DFT results

According to PBEsol, cubic Ba2IrO6 (#225) has a calculated band gap of 0.00 eV.
According to HSE06, a tetragonal SrZrPd2(110) slab (#123) (4.8 Å thick layer) has a calculated band gap of 0.00 eV.
According to HSE12s, the (010) surface of LaSeO3F (P21/m) (11.1 Å film) (remark: doubtful: the cells may differ in a second way, such as a distortion that only some of them made, so their differences needn't come from the stated change) has a calculated band gap of 5.66 eV.
At the PBEsol level, a monoclinic BaS2(010) slab (#15) (7.0 Å thick layer) shows a calculated band gap of 1.18 eV. Experiment gives BaS2 (C2/c) a band gap of 2.72 eV (nanostructure, diffuse reflectance).
At the HSE06 level, monoclinic CdS (#8) shows a calculated band gap of 2.17 eV. As measured, CdS (phase not stated) has a band gap of 2.4 eV (bulk macrocrystals).
According to HSE06+D3(BJ), a sheet of ZrSHBr (R3m) (4 layers) (remark: doubtful: the run may have ended in a false, metastable or unconverged electronic or spin state) has a calculated band gap of 0.54 eV.
According to PBEsol, the (100) surface of Ba2AuSe (Cmcm) (11.3 Å film) has a calculated band gap of 0.00 eV.
At the HSE06 level, monoclinic Au3Sn4 (#12) shows a calculated band gap of 0.00 eV.
According to PBEsol+D3(BJ), a rhombohedral CdZn4S2Te3(11-20) slab (#160) (4.2 Å thick layer) has a calculated band gap of 2.72 eV.
According to optB88-vdW, a monoclinic Mo2N3(010) slab (#8) (17.1 Å thick layer) has a calculated band gap of 0.00 eV.
At the LDA level, a tetragonal Tm2Au2In(100) slab (#127) (3.9 Å thick layer) shows a calculated band gap of 0.00 eV.
At the HSEsol level, an orthorhombic Ga3NPAs(010) slab (#44) (5.5 Å thick layer) shows a calculated band gap of 0.58 eV.
According to HSE06, the (10-10) surface of Ti6BP2 (P-62m) (11.3 Å film) has a calculated band gap of 0.00 eV.
At the N12-SX level, a tetragonal BeAg2SnSe4(100) slab (#82) (14.7 Å thick layer) shows a calculated band gap of 0.00 eV.
According to RS-DDH, rhombohedral Pb2ScBiO6 (#148) has a calculated band gap of 2.56 eV.
At the r²SCAN+D3(BJ)-ATM level, a hexagonal HfZr2(10-10) slab (#191) (17.1 Å thick layer) shows a calculated band gap of 0.00 eV. In experiments on bulk HfZr2 (phase not stated), the band gap is 0 eV (a metal, no gap).
According to HSE06, an orthorhombic Rh2Ge(100) slab (#62) (10.8 Å thick layer) has a calculated band gap of 0.00 eV.
According to HISS, orthorhombic ZrNi5B2 (#71) has a calculated band gap of 0.00 eV.
According to HSE06, monoclinic SrAg2Te2 (#15) has a calculated band gap of 1.82 eV.
According to HSEsol, tetragonal UMoN4 (#123) has a calculated band gap of 0.00 eV.
At the sX-LDA level, rhombohedral SrCaNF (#160) shows a calculated band gap of 2.29 eV.
At the HSE06 level, a monoclinic Sr4RhAg(110) slab (#15) (14.3 Å thick layer) shows a calculated band gap of 0.00 eV.
According to HSE06, a tetragonal Pb2CdSSe2(100) slab (#107) (8.4 Å thick layer) has a calculated band gap of 1.71 eV.
According to HISS, CuAuO2 (P63/mmc) has a calculated band gap of 0.00 eV.
According to DD-RSH-CAM, monoclinic AlGa3Ge4Se4 (#6) has a calculated band gap of 1.44 eV.
According to MGGAC, a (010)-oriented slab of Nb5Ni (approx. thickness: 13 Å, orientation: {110} (parent cubic basis), substitution: Ta for outermost Nb) has a calculated band gap of 0.00 eV.
At the HISS level, hexagonal TiMoAlC (#186) shows a calculated band gap of 0.00 eV.
At the r²SCAN level, a monoclinic Pd4Au2Cu5(100) slab (#12) (19.2 Å thick layer) shows a calculated band gap of 0.00 eV.
According to HSE12s, tetragonal Cs5HF4 (#87) has a calculated band gap of 4.46 eV.
At the PBEsol level, a double perovskite LiLa2NbO6(010) slab (8.6 Å thick layer) shows a calculated band gap of 3.22 eV.
At the r²SCAN level, a rhombohedral CuGePSe(11-20) slab (#160) (9.6 Å thick layer) shows a calculated band gap of 0.16 eV.
According to LDA, orthorhombic Sc2O2ClBr (#25) has a calculated band gap of 3.14 eV.